Simulation summary

We ran DFT (LDA) on CuAu-ordered AISe (P-4m2, #115) (+3% isotropic strain within the (110) plane) and found that its V/N is 27 Å3/atom. As measured, unstrained AgInSe2 (I-42d) has a volume of 27.00 Å³/atom (diffraction).

When Ni3Cd3Se4 (Pm, #6) is calculated with DFT-PBEsol, the V/N is 19 Å3/atom.

When Na5LiS6 (Amm2) is calculated with DFT-PBE, the V/N is 22 Å3/atom.

We ran DFT-PBE on Pt2PdNiSi4 (Pm, #6) and found that its V/N is 15 Å3/atom.

When Pt2Ru2GeSi3 (Pm, #6) (+1.5% isotropic strain within the (001) plane) is calculated with PET-OMAD-S (machine-learned potential), the V/N is 15 Å3/atom.

We ran DFT (LDA) on Cu2NiSn (Cmcm) (+0.5% biaxial strain in the (001) plane) and found that its V/N is 13 Å3/atom. Experimentally, unstrained Cu2NiSn (Fm-3m) has a volume of 13.26 Å³/atom (diffraction).

We ran MACE-MPA-0 (machine-learned potential) on Pt4Co2Ge3 (Amm2, #38) (+1% isotropic strain within the (001) plane) and found that its V/N is 15 Å3/atom.

We ran DFT-PBE on alpha-cristobalite SiO2 (P41212) and found that its V/N is 15 Å3/atom. Experiment gives SiO2 (P41212) a volume of 14.35 Å³/atom (diffraction).

We ran SevenNet-l3i5 (machine-learned potential) on hexagonal lutetium sesquioxide and found that its V/N is 13 Å3/atom. When Lu2O3 (I213) is measured, the volume is 14.02 Å³/atom (diffraction).

We ran SevenNet-l3i5 (machine-learned potential) on MgCdZnO3 (Cm, #8) (Cm ordered phase, 50% dissimilar pairs) and found that its V/N is 14 Å3/atom.

When GeF4 (I4/mmm) (at 2 GPa) is calculated with PBE+D3(BJ), the V/N is 12 Å3/atom. Experiment gives GeF4 (I-43m) at ambient pressure a volume of 16.50 Å³/atom (diffraction).

When hafnium zirconate (Pc, #7) (+0.75% isotropic strain within the (010) plane) is calculated with MACE-MPA-0 (machine-learned potential), the V/N is 12 Å3/atom.

When AlB2-type niobium diboride (P6/mmm, #191) (-2% uniaxial strain parallel to [0001]) is calculated with DFT (r2SCAN), the V/N is 9 Å3/atom.

We ran MACE-MPA-0 (machine-learned potential) on Sc3Ga2N5 (C2/m, #12) and found that its V/N is 11 Å3/atom.

We ran r2SCAN+rVV10 on SrHf3O6 (P4/mmm, #123) and found that its V/N is 14 Å3/atom.

We ran DFT-PBE on Co8SiGe3 (P-6m2) and found that its V/N is 11 Å3/atom.

When hafnium titanate (I-4m2, #119) is calculated with RPBE, the V/N is 13 Å3/atom.

We ran MACE-MPA-0 (machine-learned potential) on ScGeSbTe4 (Cmme, #67) and found that its V/N is 31 Å3/atom.

We ran DFT-PBE on B6N5P (Cm, #8) (-1.2% isotropic strain within the (001) plane) and found that its V/N is 7 Å3/atom.

We ran DFT (r2SCAN) on InAlN2 (R-3m, #166) and found that its V/N is 10 Å3/atom.

When CrNb3S6 (P6_322, #182) (+0.5% isotropic strain within the (10-10) plane) is calculated with PET-OMat-S (machine-learned potential), the V/N is 18 Å3/atom.

We ran PBE+D3(BJ) on W4Se7Te (Cm, #8) (+1.2% isotropic strain within the (100) plane) and found that its V/N is 21 Å3/atom.

We ran GFN1-xTB (tight binding) on fluorite-type cobalt disilicide (Fm-3m, #225) and found that its V/N is 14 Å3/atom. In the lab, it shows a volume of 12.87 Å³/atom (diffraction).

When orthorhombic stannous selenide (Pnma, #62) is calculated with DFT (LDA), the V/N is 25 Å3/atom. In experiments on SnSe (Fm-3m), the volume is 27.27 Å³/atom (diffraction).

We ran PET-OMat-S+D3(BJ) (machine-learned potential) on C-type yttrium sesquioxide (-1.5% isotropic strain within the (001) plane) and found that its V/N is 15 Å3/atom. In the lab, unstrained Y2O3 (Ia-3) shows a volume of 14.87 Å³/atom (diffraction).

We ran PET-OMat-S (machine-learned potential) on Co4NiPtCu2 (P2/m, #10) and found that its V/N is 12 Å3/atom.

When red copper oxide (Pn-3m, #224) (-0.75% isotropic strain within the (001) plane) is calculated with DFT-PBEsol, the V/N is 13 Å3/atom. Experimentally, unstrained Cu2O (Pn-3m) has a volume of 12.97 Å³/atom (diffraction).

When Ga4TeSeS2 (P3m1, #156) is calculated with PET-MAD-S 1.6+D3(BJ) (machine-learned potential), the V/N is 24 Å3/atom.

We ran vdW-DF-cx on platinum disulphide (P-3m1, #164) and found that its V/N is 18 Å3/atom. Measurements on it find a volume of 18.26 Å³/atom (diffraction).

When GeV2Te4 (I-4m2, #119) is calculated with PET-OMat-S (machine-learned potential), the V/N is 26 Å3/atom.

We ran MACE-MPA-0 (machine-learned potential) on Ir3Se8 (R-3, #148) and found that its V/N is 20 Å3/atom.

When CaCu5-type GdCu5 is calculated with DFT-PBEsol, the V/N is 14 Å3/atom. When GdCu5 (P6/mmm) is measured, the volume is 14.93 Å³/atom (diffraction).